DFT results

crystal	symmetry	observed	method	remark	result
ordered Sr0.75Ca1.25As	C2, #5	-	DFT (r2SCAN)	-	ρ_calc 3.587 g/cm^3; mean nearest-neighbour (NN) spacing 3.035 Å; cell length a 6.606 Å; unit-cell parameter b 16.19 Å; c 6.606 Å; angle β between the conventional lattice vectors a and c 90.30 degrees
Zn2Ga2Sn2Sb5As	C2, #5	-	DFT (r2SCAN)	-	ρ_calc 5.557 g/cm^3; mean nearest-neighbour (NN) spacing 2.623 Å; cell length a 6.214 Å; unit-cell parameter b 18.45 Å; c 6.211 Å; angle β between the conventional lattice vectors a and c 90.23 degrees
AgCu2Ga	P4/mmm, #123	-	DFT (r2SCAN)	-	ρ_calc 9.198 g/cm^3; mean nearest-neighbour (NN) spacing 2.655 Å; cell length a 3.917 Å; c 3.586 Å; ⟨d⟩ from the Ag site to its 12 NNs 2.693 Å
Ge5S4Te	R-3m	-	DFT (r2SCAN)	-	ρ_calc 4.903 g/cm^3; mean nearest-neighbour (NN) spacing 2.739 Å; cell length a 3.906 Å; c 47.60 Å; ⟨d⟩ from the Ge site to its 6 NNs 2.759 Å
Ti2Zr4N3	Cm	-	DFT (r2SCAN)	-	ρ_calc 6.290 g/cm^3; mean nearest-neighbour (NN) spacing 2.167 Å; cell length a 5.434 Å; unit-cell parameter b 9.599 Å; c 5.095 Å; angle β between the conventional lattice vectors a and c 92.91 degrees
Sr2GaO4	I4/mmm, #139	-	DFT (r2SCAN)	-	ρ_calc 5.405 g/cm^3; mean nearest-neighbour (NN) spacing 2.117 Å; cell length a 3.887 Å; c 12.56 Å; ⟨d⟩ from the Ga site to its 6 NNs 1.967 Å
Y2PtSi	Amm2, #38	-	DFT (r2SCAN)	-	ρ_calc 7.455 g/cm^3; mean nearest-neighbour (NN) spacing 2.805 Å; cell length a 4.167 Å; unit-cell parameter b 3.987 Å; c 10.75 Å; ⟨d⟩ from the Pt site to its 2 NNs 2.644 Å
chalcopyrite MgSiN2	I-42d, #122	MgSiN2 (Pna21): density = 3140 kg/m³ (ceramic, 300 K)	hybrid DFT (HSE06)	-	ρ_calc 3.171 g/cm^3; mean nearest-neighbour (NN) spacing 1.834 Å; cell length a 4.592 Å; c 7.987 Å; ⟨d⟩ from the Mg site to its 4 NNs 2.093 Å
TaV3Rh4	I4/mmm, #139	-	DFT (r2SCAN)	-	ρ_calc 11.05 g/cm^3; mean nearest-neighbour (NN) spacing 2.682 Å; cell length a 5.513 Å; c 7.372 Å; mean bond length at the V site for 12-fold coordination 2.707 Å; mean bond length at the Ta site for 12-fold coordination 2.707 Å
K2ZnSe2	Ibam, #72	a = 6.928 Å (powder XRD, on the paper's own axes)	hybrid DFT (HSE06)	-	ρ_calc 3.349 g/cm^3; mean nearest-neighbour (NN) spacing 2.837 Å; cell length a 6.977 Å; unit-cell parameter b 13.20 Å; c 6.492 Å; ⟨d⟩ from the Se site to its 2 NNs 2.507 Å
Ti4WNi3	P4/mmm	-	DFT (r2SCAN)	-	ρ_calc 8.161 g/cm^3; mean nearest-neighbour (NN) spacing 2.615 Å; cell length a 3.113 Å; c 11.58 Å; ⟨d⟩ from the Ni site to its 14 NNs 2.792 Å
Sr2YScNi4Zn2	C222, #21	-	DFT (r2SCAN)	-	ρ_calc 5.658 g/cm^3; mean nearest-neighbour (NN) spacing 2.636 Å; cell length a 5.938 Å; unit-cell parameter b 11.24 Å; c 5.932 Å; ⟨d⟩ from the Ni site to its 5 NNs 2.598 Å
CaIr2Al3	P4/mmm, #123	-	DFT (r2SCAN)	-	ρ_calc 8.527 g/cm^3; mean nearest-neighbour (NN) spacing 2.665 Å; cell length a 2.971 Å; c 11.15 Å; ⟨d⟩ from the Ir site to its 8 NNs 2.606 Å
AuIrTe2	R-3m, #166	-	hybrid DFT (HSE06)	doubtful: two programs disagree under PBEsol	ρ_calc 9.883 g/cm^3
Li2Na2SeTe	P4mm, #99	-	DFT (r2SCAN)	-	ρ_calc 3.047 g/cm^3; mean nearest-neighbour (NN) spacing 2.690 Å; cell length a 4.431 Å; c 7.395 Å; mean first-shell distance at the Li site 3.382 Å
LaAgMg3In2	P-4m2, #115	-	DFT (r2SCAN)	-	ρ_calc 5.194 g/cm^3; mean nearest-neighbour (NN) spacing 2.942 Å; cell length a 4.790 Å; c 7.655 Å; mean bond length at the In site for 11-fold coordination 3.218 Å; mean bond length at the Mg site for 11-fold coordination 3.286 Å